## SnP in #107, -3% equibiaxial strain in (001)
DFT-PBE results
average DOS within approximately ±0.2 eV of the Fermi level: 0.239 states/eV per atom
average Fermi velocity: 13.53 10⁵ m/s
energy difference ΔE with respect to the unstrained lattice: 25.94 meV per atom
mean in-plane stress σ_∥ (positive = tensile): -6.461 GPa

## Ge2SiC in P-6m2
r²SCAN+rVV10 results
remark: doubtful
average DOS within approximately ±0.2 eV of the Fermi level: 0.151 states/eV per atom

## NiSi2 in #225
DFT-PBEsol results
average DOS within approximately ±0.2 eV of the Fermi level: 0.298 states/eV per atom
average Fermi velocity: 6.648 10⁵ m/s

## Mo2Ru2CN3 in #156, external pressure of 4 GPa
DFT-PBE results
average DOS within approximately ±0.2 eV of the Fermi level: 0.836 states/eV per atom

## B2 PdAl in #221, external pressure of 10 GPa
DFT-r2SCAN results
average DOS within approximately ±0.2 eV of the Fermi level: 0.290 states/eV per atom
average Fermi velocity: 10.54 10⁵ m/s
melting point: 2245 K
measured: PdAl (Pm-3m) at ambient pressure: melting point 1918 K

## Cu2SSe in P3m1
DFT-PBE results
average DOS within approximately ±0.2 eV of the Fermi level: 0.812 states/eV per atom

## InBAsSb in Pmm2, at 4.5 GPa
DFT-r2SCAN results
average DOS within approximately ±0.2 eV of the Fermi level: 0.306 states/eV per atom
average Fermi velocity: 7.922 10⁵ m/s

## B2NP in #164, external pressure of 1 GPa
r²SCAN+rVV10 results
average DOS within approximately ±0.2 eV of the Fermi level: 0.089 states/eV per atom

## ZrTiSiGe in #47, +3% strain along the [001] axis, no transverse cell relaxation
DFT-PBE results
average DOS within approximately ±0.2 eV of the Fermi level: 0.532 states/eV per atom
average Fermi velocity: 3.482 10⁵ m/s
energy difference ΔE with respect to the unstrained lattice: 5.000 meV per atom
uniaxial stress (+ tensile, − compressive): 3.084 GPa

## CrNbS4 in #187, -1% equibiaxial strain in (0001)
rev-vdW-DF2 results
remark: doubtful
average DOS within approximately ±0.2 eV of the Fermi level: 0.443 states/eV per atom
energy difference ΔE with respect to the unstrained lattice: 2.724 meV per atom
mean in-plane stress σ_∥ (positive = tensile): -2.488 GPa

## Pr2MgSnO6 in P4/mmm, at 10 GPa
DFT-PBEsol results
average DOS within approximately ±0.2 eV of the Fermi level: 1.725 states/eV per atom
spin polarization near the Fermi level: 100 %
maximum local spin moment: 1.914 μB

## WTiO4 in #65, [100], [001] shear strain component = +1.2%
DFT-PBE results
average DOS within approximately ±0.2 eV of the Fermi level: 0.624 states/eV per atom
energy difference ΔE with respect to the unstrained lattice: 0.618 meV per atom
shear stress: 1.476 GPa

## NbSSe, atomically thin sheet, in-plane ε_xx = ε_yy = -1.5%
AM05 results
average DOS within approximately ±0.2 eV of the Fermi level: 0.893 states/eV per atom
energy difference ΔE with respect to the unstrained lattice: 6.280 meV per atom
average in-plane stress (tensile positive): -2.196 N/m

## Ni3In2Bi2 in #12, +2.4% biaxial (010) strain at constant perpendicular cell length
DFT-PBEsol results
average DOS within approximately ±0.2 eV of the Fermi level: 0.494 states/eV per atom
energy difference ΔE with respect to the unstrained lattice: 9.591 meV per atom
mean in-plane stress σ_∥ (positive = tensile): 3.313 GPa

## CaTaNb2O6 in Amm2, on the lattice of SrTaNb2O6
DFT-PBE results
average DOS within approximately ±0.2 eV of the Fermi level: 0.289 states/eV per atom

## GeSi2C2Sn in #44, ε_[010] = +1%, uniaxial
optB88-vdW results
average DOS within approximately ±0.2 eV of the Fermi level: 0.265 states/eV per atom